{"formula": "titanium tin platinum sulfide (TiSnPtS6)", "sg": "R3", "case": "at a pressure of 2 GPa", "xc": "rVV10", "remark": "without LO-TO splitting", "highest phonon wavenumber at q = 0 (without LO–TO splitting) [cm⁻¹]": 319}
{"formula": "NbWSe2Te2", "sg": "P-6m2", "xc": "optB88-vdW", "remark": "without LO-TO splitting", "highest phonon wavenumber at q = 0 (without LO–TO splitting) [cm⁻¹]": 272}
{"formula": "Mg3ZnSeTe3", "sg": "Cm", "case": "-1.5% biaxial strain in the (100) plane", "xc": "r2SCAN", "remark": "without LO-TO splitting", "highest phonon wavenumber at q = 0 (without LO–TO splitting) [cm⁻¹]": 296}
{"formula": "Mg2SeTe", "sg": "R-3m", "xc": "r2SCAN", "frequency of the lowest Γ-point optical mode (negative values denote imaginary frequencies) [cm⁻¹]": 78.06, "mean κ_lat (T = 300 K) [W/mK]": 2.593, "in-plane (⊥ c) lattice thermal conductivity at 300 K [W/mK]": 2.485, "c-axis κ_lat at 300 K [W/mK]": 2.811, "average lattice thermal conductivity of the isotopically pure crystal at 300 K [W/mK]": 2.624}
{"formula": "K3PSe3S", "sg": "Cm", "xc": "r2SCAN", "conduction-band effective mass [m_0]": 1.59}
{"formula": "cesium potassium selenide (CsKSe)", "sg": "P4/nmm", "xc": "MS-B86bl", "conduction-band effective mass [m_0]": 0.32}
{"formula": "Pb2Ge2STe3", "sg": "R3m", "case": "biaxially strained by +2.4% in the (0001) plane", "xc": "PBEsol", "frequency of the lowest Γ-point optical mode (negative values denote imaginary frequencies) [cm⁻¹]": -45.00}
{"formula": "yttrium indium nitride (Y5InN6)", "sg": "P2/m", "case": "biaxially strained by +1.6% in the (010) plane", "xc": "PBEsol", "calculated band-gap energy [eV]": 0.5}
{"formula": "cubic perovskite cesium cadmium chloride", "case": "biaxially strained by +1.5% in the (001) plane", "xc": "HSE06@PBE", "calculated band-gap energy [eV]": 2.9, "experimental value": "unstrained CsCdCl3 (P63/mmc): optical gap 4.75 eV (optical absorption)"}
{"formula": "LiAlTe2 (lithium aluminum telluride)", "sg": "P3m1", "xc": "PBEsol", "cell volume per atom [Å3/atom]": 26}
{"formula": "potassium rubidium magnesium phosphide (KRbMg2P2)", "sg": "P4mm", "xc": "PET-OMat-S (machine-learned potential)", "mean κ_lat (T = 300 K) [W/mK]": 2.443, "in-plane (⊥ c) lattice thermal conductivity at 300 K [W/mK]": 3.220, "c-axis κ_lat at 300 K [W/mK]": 0.889, "average lattice thermal conductivity of the isotopically pure crystal at 300 K [W/mK]": 2.472}
{"formula": "Mo2Pt3Ni intermetallic", "sg": "P-6m2", "xc": "PET-OMat-S (machine-learned potential)", "bulk modulus B [GPa]": 227}